First-principles data

Crystal & Space group & Functional & Result & experiment \\
\hline
α-SnS & Pnma & rev-vdW-DF2 & atomic volume 24 A^3/atom & volume = 24.19 Å³/atom (diffraction) \\
tetragonal TlInTe2 & I4/mcm & HSEsol & atomic volume 32 A^3/atom & volume = 32.38 Å³/atom (diffraction) \\
triclinic WCr3O5N & P1, No. 1 & r2SCAN+U & atomic volume 10 A^3/atom & - \\
Cs2SnI2Cl2 & I4/mmm & HSE06 & computed energy gap 2.2 eV & optical gap = 2.62 eV (powder, diffuse reflectance) \\
trigonal La2IrPtAs2 (lanthanum iridium platinum arsenide) & P-3m1, No. 164 & r²SCAN & net spin moment 0.0 μB per atom & - \\
GdPd6Pt2Bi & Amm2 & PET-OMat, Reuss's bound at 300 K (on a structure that the potential relaxed and DFT didn't) & MLFF Reuss bound on the bulk modulus at T = 300 K 128 GPa & - \\
hexagonal Ti-Ga-Sn compound Ti6GaSn & P-6m2, No. 187 & PBE & modulus of rigidity 33 GPa; tensile modulus 91 GPa & - \\
KHSO4·H2O & P1 & r2SCAN+rVV10 & computed energy gap 6.3 eV & - \\